Simulation summary

Stillinger-Weber (force field) gives Cd2ZnS3 [P3m1, No. 156] an arithmetic mean of the Voigt and Reuss shear moduli of 40.11 GPa, a polycrystalline Young's modulus (Hill) of 101.8 GPa, an elastic stiffness c11 of 133.5 GPa, an elastic stiffness c12 of 45.32 GPa, an elastic stiffness c13 of 42.75 GPa and an elastic stiffness c33 of 133.5 GPa.

PBEsol gives LiScO2 [R-3m, No. 166] an arithmetic mean of the Voigt and Reuss shear moduli of 69.63 GPa, a polycrystalline Young's modulus (Hill) of 173.9 GPa, a highest zone-center phonon frequency of the computed cell of 568.3 cm⁻¹, a Poisson's ratio from the Hill-averaged bulk and shear moduli of 0.249, a speed of sound (longitudinal, polycrystalline) of 7.741 km s⁻¹ and a shear sound speed (polycrystalline) of 4.478 km s⁻¹.

SevenNet-0 (machine-learned potential) gives Ni an arithmetic mean of the Voigt and Reuss shear moduli of 83.34 GPa, a polycrystalline Young's modulus (Hill) of 222.6 GPa, an elastic stiffness c11 of 292.3 GPa, an elastic stiffness c12 of 191.7 GPa and an elastic stiffness c44 of 116.9 GPa. When Ni (Fm-3m) is measured, the shear modulus is 78 GPa (fcc), the Young's modulus is 200 GPa (fcc), the C11 is 250 GPa (298 K), the C12 is 154.9 GPa (single crystal, 300 K) and the C44 is 124.2 GPa (single crystal, 298 K).

PET-OMAD-S (machine-learned potential) gives GaY2N3 [P3m1, No. 156] an arithmetic mean of the Voigt and Reuss shear moduli of 31.53 GPa, a polycrystalline Young's modulus (Hill) of 87.09 GPa, an elastic stiffness c11 of 166.4 GPa, an elastic stiffness c12 of 117.1 GPa, an elastic stiffness c13 of 103.3 GPa and an elastic stiffness c33 of 134.8 GPa.

PET-MAD-S 1.6 (machine-learned potential) gives CdZn4S3Se2 [R3m] an arithmetic mean of the Voigt and Reuss shear moduli of 27.29 GPa, a polycrystalline Young's modulus (Hill) of 71.89 GPa, an elastic stiffness c11 of 103.0 GPa, an elastic stiffness c12 of 48.52 GPa, an elastic stiffness c13 of 40.24 GPa and an elastic stiffness c33 of 125.7 GPa.

SevenNet-l3i5 (machine-learned potential) predicts that CdIn2SnO6 [P-6m2] has an arithmetic mean of the Voigt and Reuss shear moduli of 27.14 GPa, a polycrystalline Young's modulus (Hill) of 75.34 GPa, an elastic stiffness c11 of 181.0 GPa, an elastic stiffness c12 of 150.1 GPa, an elastic stiffness c13 of 77.98 GPa and an elastic stiffness c33 of 113.1 GPa.

PBEsol predicts that Li3As [P6_3/mmc, No. 194] has an arithmetic mean of the Voigt and Reuss shear moduli of 32.21 GPa, a polycrystalline Young's modulus (Hill) of 74.68 GPa, an elastic stiffness c11 of 95.30 GPa, an elastic stiffness c12 of 20.80 GPa and an elastic stiffness c13 of 2.03 GPa.

PET-MAD-S 1.6 (machine-learned potential) predicts that CdHg3S3Se [Amm2] has an arithmetic mean of the Voigt and Reuss shear moduli of 13.00 GPa, a polycrystalline Young's modulus (Hill) of 36.01 GPa, a Poisson's ratio from the Hill-averaged bulk and shear moduli of 0.386, a speed of sound (longitudinal, polycrystalline) of 3.183 km s⁻¹, a shear sound speed (polycrystalline) of 1.374 km s⁻¹ and a θD^el of 154.4 K.

PET-OMat-S (machine-learned potential) gives ordered NbAs0.25P0.75 [C2, No. 5] an arithmetic mean of the Voigt and Reuss shear moduli of 100.2 GPa and a polycrystalline Young's modulus (Hill) of 253.1 GPa.

PET-OMat-S (machine-learned potential) predicts that Sc4CN3 [Pm-3m] has an arithmetic mean of the Voigt and Reuss shear moduli of 113.1 GPa, a polycrystalline Young's modulus (Hill) of 280.5 GPa, an elastic stiffness c11 of 324.6 GPa, an elastic stiffness c12 of 107.5 GPa, an elastic stiffness c44 of 116.2 GPa and a Poisson's ratio from the Hill-averaged bulk and shear moduli of 0.240.

GFN1-xTB (tight binding) predicts that AlGa2PAs2 [Imm2, No. 44] has an arithmetic mean of the Voigt and Reuss shear moduli of 32.14 GPa, a polycrystalline Young's modulus (Hill) of 81.63 GPa, a Poisson's ratio from the Hill-averaged bulk and shear moduli of 0.270, an empirically estimated Vickers hardness of 4.853 GPa, a speed of sound (longitudinal, polycrystalline) of 4.912 km s⁻¹ and a shear sound speed (polycrystalline) of 2.757 km s⁻¹.

SevenNet-l3i5 (machine-learned potential) predicts that Zr2NO [R-3m, No. 166] has an arithmetic mean of the Voigt and Reuss shear moduli of 79.80 GPa, a polycrystalline Young's modulus (Hill) of 214.2 GPa, an elastic stiffness c11 of 340.4 GPa, an elastic stiffness c12 of 163.4 GPa, an elastic stiffness c13 of 179.9 GPa and an elastic stiffness c33 of 308.9 GPa.